Simulation summary

r²SCAN predicts that Fe2SrAsN in Cmcm has a calculated band gap of 0.0 eV. HSE06 predicts that Tl4PbSe3 in I4/mcm has a calculated band gap of 0.2 eV. Experiment gives Tl4PbSe3 (tetragonal, P4/ncc) a band gap of 0.34 eV (single crystal, ellipsometry / UV-vis diffuse reflectance). r²SCAN predicts that AlTaMn2 in Fm-3m has a calculated band gap of 0.0 eV. GW (G0W0@r2SCAN) predicts that βII-lithium zinc orthosilicate (start: r²SCAN) has a calculated band gap of 7.2 eV. r2SCAN+U gives KNa2Ag2F5 in R-3m a calculated band gap of 2.2 eV. PBE0 predicts that strontium fluorotitanate in R-3m has a calculated band gap of 7.5 eV. GW (G0W0@r2SCAN) gives Ba3O5C in C2/c a calculated band gap of 5.8 eV. r2SCAN+rVV10 gives chalcopyrite SnMgAs2 in I-42d a calculated band gap of 1.0 eV. r²SCAN gives ferric selenide in C2/m a calculated band gap of 0.7 eV. HSE06 predicts that TiFr2F6 in R-3m has a calculated band gap of 7.3 eV. r2SCAN+U predicts that K2ZnMnF6 in P4/mmm has a calculated band gap of 3.5 eV. r²SCAN predicts that Au2RuTi2 in I4/mmm (without spin polarization) has a calculated band gap of 0.0 eV. HSE06 gives NbXeBr5 in P-1 a calculated band gap of 2.5 eV. HSE06 gives ErBi2O4I in P4/mmm (remark: 4f levels left out) a calculated band gap of 2.3 eV. r²SCAN predicts that Co3Si in P63/mmc has a calculated band gap of 0.0 eV. Experiment gives Co3Si (phase not stated) a band gap of 0 eV (metallic, no gap). r²SCAN predicts that Mo6DyS8 Chevrel phase (remark: 4f levels left out) has a calculated band gap of 0.0 eV. Experiment gives it a band gap of 0 eV (Chevrel phase, a metal, no gap). HSE06 predicts that sodium lanthanum disulfide in Cmmm has a calculated band gap of 2.6 eV. r²SCAN predicts that vanadia in P2_1 has a calculated band gap of 2.2 eV. Measurements on V2O5 (orthorhombic, Pmmn) find a band gap of 2.24 eV (semiconducting state, below transition temperature). r²SCAN predicts that CrMnRbSe2 in I-4m2 has a calculated band gap of 0.6 eV. r²SCAN gives BiHoSe in P4/nmm (remark: 4f levels left out) a calculated band gap of 0.0 eV. HSE06 gives AcPrN2 in Pna2_1 (remark: 4f levels left out) a calculated band gap of 1.7 eV. HSE06 gives BiSiTe3 in R-3 a calculated band gap of 1.3 eV. When it is measured, the band gap is 0.25 eV (infrared absorption edge). GGA-PBE gives YScGe in P4/nmm a calculated band gap of 0.0 eV. DD-r2SCANH gives brownmillerite C2A a calculated band gap of 6.9 eV. HSEsol predicts that BaZnS2 in Cmc21 has a calculated band gap of 2.8 eV. HSE06 predicts that ZrIBr in Pmma has a calculated band gap of 0.9 eV. r2SCAN+U predicts that Cd3Cr2O6 in C2/m has a calculated band gap of 1.0 eV. r²SCAN predicts that Mg5Rh2Pt in P4/mmm has a calculated band gap of 0.0 eV. HSE06 predicts that Ag3CsS2 in P-3m1 has a calculated band gap of 3.0 eV. r²SCAN gives rutile NbO2 in P42/mnm a calculated band gap of 0.0 eV. In the lab, NbO2 (I41/a) shows a band gap of 0.88 eV. HSE06 predicts that SnSrCs2I6 in P4/mmm has a calculated band gap of 1.4 eV. r2SCAN+rVV10 gives CsPbCl3 in I4/mcm a calculated band gap of 2.5 eV.